crystal; symmetry; theory; remark; result; experimental value
ScCl3; P63/mmc, #194; HSE06+D3; -; calculated band gap 4.03 eV; -
ThP; Fm-3m; DFT (PBEsol); -; "logarithmic mean energy of the phonons that couple 16.1 meV; product of λ and the phonons' mean square energy 147 meV²; thermodynamic critical field at 0 K 0 mT"; -
SrPtSi3; I4mm; r2SCAN meta-GGA; -; volume 18.5 Å³ per atom; -
FePS; P21/c, #14; r2SCAN meta-GGA; -; "density 5.00 g/cm³; energy above competing phases 122 meV/atom; cohesive energy 4.04 eV/atom"; density = 4.84 g/cm³ (arsenopyrite type, 298 K, X-ray density)
PbI2; Pnma, #62; r²SCAN+rVV10; without LO-TO splitting; highest zone-center phonon 119 cm⁻¹; PbI2 (P-3m1): highest zone-centre phonon = 93.97 cm⁻¹ (film, Raman spectroscopy)
BaScO2(OH); Pmc21, #26; r2SCAN meta-GGA; -; "density 5.02 g/cm³; energy above competing phases 68 meV/atom; cohesive energy 5.66 eV/atom"; -
Y2O2Te; I4/mmm, #139; r2SCAN meta-GGA; -; electronic permittivity by r2SCAN 6.29; -
Hg2MoO4; Cmcm, #63; r2SCAN meta-GGA; -; volume 19.4 Å³ per atom; -